InZnLa (space group P6_3/mmc) by r²SCAN => ΔHf -0.56 eV/atom
Cu3RhH (space group Imma) by r²SCAN => ΔHf -0.01 eV/atom
Ti2NbPd (space group Fm-3m), (110) surface by r²SCAN => work function Φ 4.25 eV
ZrHfSb (space group I4/mmm) by r²SCAN => magnetic moment per atom 0.00 μB/atom
CaAlO(BO3) (space group Ccc2) by HSE06 => calculated direct gap Eg^dir 6.59 eV
RuTiSr2O6 (space group P4/mmm), (100) facet by r²SCAN => surface energy σ 1.25 J m-2
C15 Co2Hf by r²SCAN => theoretical density 12.03 g/cc, energy above the convex hull of competing phases 22 meV atom⁻¹, cohesive energy Ec 5.55 eV/atom, density of states at the Fermi level 0.43 per eV per atom
ordered CdSe0.2S0.8 (space group R3m), (11-23) facet by r²SCAN+rVV10 => surface energy σ 0.66 J m-2
HgNaAsO4 (space group Cmcm) by r²SCAN => rigidity modulus 30 GPa, elastic modulus 79 GPa
Pd2Li3H4 (space group C2/m) by r²SCAN => volume per atom 9.3 Å^3/atom
CoFe (space group R-3m) by r²SCAN => volume per atom 11.6 Å^3/atom; vs measured: CoFe (Pm-3m): volume = 11.66 Å³/atom (diffraction)
HfMoAl (space group Amm2) by r²SCAN => volume per atom 17.5 Å^3/atom
V4MnCoO12 (space group C2) by r²SCAN+U => theoretical density 3.43 g/cc, energy above the convex hull of competing phases -2 meV atom⁻¹
SnGaFe (space group Fddd) by r²SCAN => rigidity modulus 42 GPa, elastic modulus 106 GPa
AlNb3O9 (space group C2/c) by HSE06 => calculated VBM–CBM gap 4.97 eV
Mg2Rb2S3 (space group C2/m) by AFQMC on cohesion (against r²SCAN+rVV10) => auxiliary-field quantum Monte Carlo correction to the cohesive energy -0.10 eV/atom
Li6O5AsBr (space group F-43m) by diffusion Monte Carlo on cohesion (with LDA's fixed nodes, against r²SCAN) => ΔE_coh (DMC − DFT) 0.06 eV/atom
Ba3InB3O9 (space group R-3) by r²SCAN => compression modulus 87 GPa
Mg2HgZn2Se5 (space group I-4m2) by HSE06 => calculated direct gap Eg^dir 1.92 eV
K2S3 (potassium trisulfide) (space group Cmc2_1) by r²SCAN => ΔHf -0.95 eV/atom; vs measured: formation enthalpy = -467 kJ/mol (at 298 K, from a table of recommended values)
Ba3Ni6V2O24As4 (space group P1) by r²SCAN => max. atomic moment 1.65 μ_B, μ0M 0.00 T, energy of the lowest non-ferromagnetic order relative to the ferromagnetic state -9 meV per magnetic atom
SnPtZr (space group F-43m) by HSE06, with r²SCAN's spin-orbit correction => calculated absorber band gap in the cell 1.18 eV
W3CaO9 (space group P2_1/m) by r²SCAN => ΔHf -2.52 eV/atom
TiHg (space group P4/mmm), (211) surface by r²SCAN => work function Φ 3.97 eV
V4Ba3O13 (space group C2/c) by r²SCAN+U => ΔHf -2.85 eV/atom
SrZnSn2 (space group Cmcm), (001) surface by r²SCAN => surface energy σ 0.49 J m-2
Fe2ScSi2 (space group I4/mmm) by r²SCAN => ΔHf -0.54 eV/atom
scheelite-type lithium scandium tetrafluoride, (112) facet by r²SCAN => surface energy σ 0.54 J m-2
Zr2MgO5 (space group C2/c) by r²SCAN => volume per atom 11.9 Å^3/atom
Cu2CdGeTe2Se2 (space group C2), (31-1) surface by r²SCAN (remark: may be polar) => surface energy σ 0.42 J m-2
ZrY5N6 (space group C2/m) by the RPA on the bulk modulus (on r²SCAN's orbitals) => B_RPA 184.5 GPa
zirconium carbosulfide MAX phase by the RPA on formation and cohesion (on r²SCAN's orbitals) => RPA atomization energy per atom 6.98 eV/atom